First-principles data

## ordered ZrS0.5SeTe0.5 [Cm]
vdW-DF-C09 results
remark: doubtful
density of states within about 0.2 eV of the Fermi energy: 0.116 states/eV per atom

## Ca2Pb3Sn3 [P-4m2], +1.5% biaxial strain in the (001) plane
PET-OMAD-S (machine-learned potential) results
energy relative to the unstrained structure: 1.814 meV per atom
⟨σ∥⟩ (tension positive): 0.679 GPa

## Ga2TeSe [P63mc]
r2SCAN+D4 results
volume per atom: 27.6 Å³ per atom

## Sc3RuC4 [Immm], (001) in-plane biaxial strain of -2%
GGA-PBEsol results
volume per atom: 10.9 Å³ per atom
measured: unstrained Sc3RuC4 (Immm): volume = 11.51 Å³/atom (293 K, diffraction)

## Zr4TiO10 [Immm]
GGA-PBEsol results
volume per atom: 10.5 Å³ per atom

## YIn2N3 [C2/c], -3% biaxial strain in the (001) plane
r²SCAN results
remark: doubtful
mh* (harmonic average over directions): 0.692 m0

## CdBr2, sheet
GGA-PBE results
calculated band gap: 3.24 eV

## ordered W0.5Mo0.5Se2, sheet, biaxially strained in plane by +2%
DFT-LDA results
ionization energy: 5.44 eV